According to r2SCAN meta-GGA, Sb$_2$Se$_2$Te in #160 has a computed widest gap near the Fermi level of 0.533 eV and a computed gap between filled and empty levels of 0.533 eV.
According to DFT-LDA, a neutral Ag vacancy defect (site 1 of 2) in Ag$_2$CuAlSe$_4$ in #82 (pure-element reservoirs, 32-atom supercell) (remark: doubtful: it includes the strain energy of another functional's geometry) has a formation energy of 1.38 eV.
At the EV93 level, Sn$_3$SiO$_8$ in #156 shows a mean electron effective mass of 0.39 m_e.
At the DFT (PBEsol) level, a (11$\bar{2}$0)-oriented surface of BaLaAu$_4$ in #191 (slab thickness = 9.5 Å) shows a density of states within about 0.2 eV of the Fermi level of 0.547 states/eV per atom.
At the DFT (PBEsol) level, the (001) surface of RuZnO4 in P2/c (5.0 Å film) shows a work function of 5.57 eV.
At the PBEsol+DMFT level, a Co-for-vanadium substitution in α-Zn$_3$V$_2$O$_8$ (1 in every 4 substituted) shows a largest lasting moment of a d shell in the paramagnet of 0.188 μB and a largest instantaneous moment of a d shell of 1.475 μB.
At the HSE12s level, a neutral Al vacancy defect (site 4 of 4) in Sc$_3$HfAl$_8$ in #8 (36-atom host supercell) shows a density of states within about 0.4 eV of the Fermi level of 0.467 states/eV per atom.
As measured, undoped BiTaO4 (P-1) has a band gap of 2.77 eV (powder, UV-visible diffuse reflectance). At the HSE06 hybrid DFT level, a Nb-for-Bi substitution (site 1 of 2) in BiTaO$_4$ in #2 (1 in every 4 substituted) shows a computed widest gap near the Fermi level of 2.326 eV, a computed gap between filled and empty levels of 1.517 eV and a net spin moment of the cell of 2 μB.
According to DFT-LDA, neutral B at an interstitial site in TiRuO$_3$ in #148 (40-atom host supercell) (remark: doubtful: a missing or small moment may come from starting with too little spin, or none) has a computed gap between filled and empty levels of 0.000 eV.
When Ta2O5 (amorphous) is measured, the Young's modulus is 140 GPa (film). When Ta2O5 (phase not stated) is measured, the shear modulus is 58 GPa (effective C44 of textured sputtered film, surface acoustic waves), the Poisson's ratio is 0.23 (deposited film), the longitudinal speed of sound is 4.8 km/s (textured polycrystalline sputtered film) and the transverse speed of sound is 2.6 km/s (textured polycrystalline sputtered film). At the r2SCAN meta-GGA level, Ta$_2$O$_5$ in #12 (remark: doubtful: it relaxed to a cell whose proportions differ from the given one's by over 8%) shows a hole mass (harmonic mean over directions) of 1.270 m_e, a shear modulus (Hill average) of 26.12 GPa, a Young's modulus (Hill average) of 69.56 GPa, a Poisson's ratio (Hill average) of 0.331, a longitudinal speed of sound in a polycrystal of 4.156 km/s and a transverse speed of sound in a polycrystal of 2.087 km/s.
According to optB88-vdW, a Ti-for-In substitution in thortveitite-type In$_2$Si$_2$O$_7$ (1 in every 8 substituted) (remark: doubtful: it includes the strain energy of another functional's geometry) has a substitution energy of -3.39 eV.
According to DFT (PBEsol), Zr$_4$NbC$_5$ in #166 has a formation energy of -0.88 eV/atom.
At the TPSS level, Au$_4$GeSb$_3$ in #221 shows a computed band gap of 0.00 eV.
According to HSEsol, the (111) facet of Cs2CeI6 in Fm-3m, No. 225 (20.3 Å film) has a computed band gap of 1.86 eV.
At the mBJ level, Hf$_2$ZrN$_4$ in #63 shows a hole mass (harmonic mean over directions) of 0.792 m_e.
At the DFT (PBEsol) level, a S-for-Se substitution in Y$_6$P$_3$TeSe$_2$ in #2 (1 in every 6 substituted) shows a substitution energy of -0.30 eV.
According to GAM, CuIn$_6$Bi in #123 has a density of states within about 0.4 eV of the Fermi level of 0.445 states/eV per atom.
According to HSE06 hybrid DFT, the (001) surface of CaFeGe2O6 in C2/c (5.2 Å film) (remark: doubtful: this k-mesh is coarse for a metal) has an electron affinity of 3.31 eV.
According to MACE-MPA-0 (machine-learned potential), a (100)-oriented surface of MgZn$_5$O$_6$ in #12 (slab thickness = 6.4 Å) has a surface energy of 0.69 J/m2.
According to DFT (PBEsol), a (10$\bar{1}$1)-oriented surface of Ca$_2$Y$_2$Au$_3$ in #166 (slab thickness = 8.5 Å) has a computed band gap of 0.00 eV.
At the HSE06 hybrid DFT level, a Pd_Hg center in stannite Cu2HgSnTe4 (1 in 4) shows a computed gap between filled and empty levels of 0.000 eV.
At the DFT (PBEsol) level, a Hg-for-In substitution (site 6 of 7) in In$_7$AlPSb$_7$ in #6 (doped with 14.3% mercury) shows a lattice constant a of 6.636 Å, a lattice constant b of 5.617 Å, a lattice constant c of 10.91 Å, a mean distance from the doped site to its 10 nearest neighbours of 3.302 Å and a change in volume per atom of -0.530 %.
At the DFT (PBEsol) level, a (001)-oriented surface of Ca$_2$WO$_5$ in #5 (slab thickness = 16.1 Å) shows a surface energy of 0.63 J/m2.
At the HSE12s+SOC level, Pt$_3$Au$_2$Cu$_4$ in #12 shows a density of states within about 0.2 eV of the Fermi level of 0.259 states/eV per atom.